DFT results

Within HSEsol+SOC, Lu2TeS (space group R-3m) is found to have a volume of 22.5 Å³ per atom.
BaSrCo4P8 (space group P4/mmm) was studied in DFT (r2SCAN), where its volume equals 16.8 Å³ per atom.
SrFe2Se6 (space group P-31m) (at 1.5 GPa) was studied in DFT (PBEsol) (remark: doubtful: the cells may differ in a second way, such as a distortion that only some of them made, so their differences needn't come from the stated change), where its volume equals 21.0 Å³ per atom.
Within DFT (r2SCAN), TaV5Nb (space group P-1) (at 5 GPa) is found to have a volume of 14.3 Å³ per atom.
Nb3Ag (space group P4/nmm) was studied in DFT (PBEsol), where its volume equals 17.4 Å³ per atom.
As measured, unstrained NbS (P-6m2) has a volume of 15.55 Å³/atom (diffraction). niobium(II) sulfide (space group P-6m2) ((0001) in-plane biaxial strain of +1.5%) was studied in DFT (PBEsol), where its volume equals 15.5 Å³ per atom.
Within hybrid DFT (HSE06), Ba2SrCaS4 (space group Cmmm) is found to have a volume of 29.4 Å³ per atom.
SiIBr2 (space group C2/m) was studied in r2SCAN+D3(BJ), where its volume equals 37.1 Å³ per atom.
Within hybrid DFT (HSE06), Al3SiCP2N (space group P1) is found to have a volume of 14.7 Å³ per atom.
TaRuCu3Pt (space group R3m) was studied in DFT (r2SCAN), where its volume equals 13.5 Å³ per atom.
Within hybrid DFT (HSE06), KSbTe2 (space group R3m) is found to have a volume of 35.7 Å³ per atom.
ZrAuSn (space group P63mc) was studied in DFT (r2SCAN), where its volume equals 21.0 Å³ per atom.
Within DFT-LDA, GaBN2 (space group P3m1) (+1% biaxial strain in the (0001) plane) is found to have a volume of 8.6 Å³ per atom.
Within PET-MAD-S 1.6 (machine-learned potential), TiRu2MoN4 (space group P-3m1) is found to have a volume of 9.8 Å³ per atom.
Experiment gives unstrained Ba2BiSbO6 (R-3) a volume of 15.66 Å³/atom (diffraction). Within DFT (r2SCAN), rhombohedral double perovskite Ba2BiSbO6 ((0001) in-plane biaxial strain of +0.5%) is found to have a volume of 15.8 Å³ per atom.
Within SevenNet-l3i5+D3(BJ) (machine-learned potential), Cd2HgZnS4 (space group Pm) is found to have a volume of 23.9 Å³ per atom.
ordered Cd0.4Hg0.6S (space group R3m) was studied in Stillinger-Weber (force field), where its volume equals 25.0 Å³ per atom.
Experimentally, unstrained Ga2S3 (Cc) has a volume of 21.34 Å³/atom (294 K, diffraction). Ga2S3 (space group I41md) (+2% uniaxial strain along [001]) was studied in PET-OMat-S+D3(BJ) (machine-learned potential), where its volume equals 24.3 Å³ per atom.
Within hybrid DFT (HSE06), Hf2GaC (space group R3m) (at 4 GPa) is found to have a volume of 15.9 Å³ per atom.
In the lab, Co2N (Pnnm) shows a volume of 9.52 Å³/atom (diffraction). Within DFT (PBEsol), dicobalt nitride (space group P-31m) is found to have a volume of 8.7 Å³ per atom.
LaFeSi (space group P4/nmm) (-1.5% biaxial strain in the (100) plane) was studied in optB88-vdW, where its volume equals 19.5 Å³ per atom.
Within TM, Hg2CdSeTe2 (space group P3m1) is found to have a volume of 32.7 Å³ per atom.
Within hybrid DFT (HSE06), CuAl3In2Se8 (space group P-4) is found to have a volume of 25.7 Å³ per atom.
Within DFT (PBEsol), LiCaLuF6 (space group P3) (-0.8% uniaxial strain along [1-100]) is found to have a volume of 11.1 Å³ per atom.
Within EAM (force field), mu-Ta7Co6 ((0001) in-plane biaxial strain of -0.5%) is found to have a volume of 14.5 Å³ per atom.
Within DFT (PBEsol), Bi4Sb3Se (space group Pm) is found to have a volume of 30.5 Å³ per atom.
Within hybrid DFT (HSE06), V3Ru4Zn (space group R-3m) is found to have a volume of 13.1 Å³ per atom.
HfRh4Ag2Si (space group P4/mmm) was studied in DFT (PBEsol), where its volume equals 14.7 Å³ per atom.
neptunium mononitride (space group Fm-3m) was studied in DFT-LDA, where its volume equals 13.4 Å³ per atom.
Within DFT (r2SCAN), RuCuZn2 (space group Fm-3m) is found to have a volume of 12.9 Å³ per atom.
Within DFT (r2SCAN), Sn7Se6Te (space group C2/m) is found to have a volume of 28.0 Å³ per atom.
Sc8Pt4Cu2ZnCd (space group P2/m) ((001) in-plane biaxial strain of -0.8%) was studied in SevenNet-l3i5 (machine-learned potential), where its volume equals 18.2 Å³ per atom.